Formula & Space group & System & Functional & V/N [Å^3/atom] & observed \\
\hline
Cu3Hg3P4 & P-43m & - & GGA-PBEsol & 18.7 & - \\
GaScN$_2$ & P$\bar{4}$m2 & - & GGA-PBE & 13.2 & - \\
Mg$_2$MnOsO$_6$ & P2$_1$/c & - & PBE+U & 10.6 & - \\
Pb2Ge5Si5 & P3m1 & - & PET-OMat-S (machine-learned potential) & 25.1 & - \\
Sn$_3$SSe$_2$ & P$\bar{3}$m1 & - & DFT-LDA & 22.4 & - \\
cadmium(II) chloride & R$\bar{3}$m & - & PET-MAD-S 1.6+D3(BJ) (machine-learned potential) & 24.7 & volume 24.94 Å³/atom (diffraction) \\
Al2Cu & P-3m1 & +2% biaxial strain in the (0001) plane & WC & 14.8 & unstrained Al2Cu (I4/mcm): volume 14.96 Å³/atom (diffraction) \\
TlPbI3 & Pm-3m & at 6 GPa & MS2 & 39.3 & TlPbI3 (Cmcm) at ambient pressure: volume 40.81 Å³/atom (diffraction) \\
NbRu$_2$IrO$_8$ & Imm2 & at 5 GPa & r²SCAN+D3(BJ)-ATM & 10.6 & - \\
TaNb$_5$Mo$_6$Al$_4$ & C2 & +1.2% biaxial strain in the (001) plane & r²SCAN & 16.5 & - \\
RuIr & R-3m & - & MACE-MPA-0 (machine-learned potential) & 14.2 & - \\
Cr$_2$WHfN$_4$ & P3m1 & - & MACE-MPA-0 (machine-learned potential) & 9.8 & - \\
LiTi8O13 & R-3 & at 2 GPa & GGA-PBEsol & 10.6 & - \\
InGa3N4 & Cm & +1.5% biaxial strain in the (100) plane & GGA-PBE & 13.2 & - \\
SnSb$_2$O$_4$ & R$\bar{3}$m & - & r²SCAN+D3(BJ) & 15.7 & - \\
Ba$_2$ZnAsBi & Ima2 & +2.4% uniaxial strain along [100] & MACE-MPA-0 (machine-learned potential) & 35.5 & - \\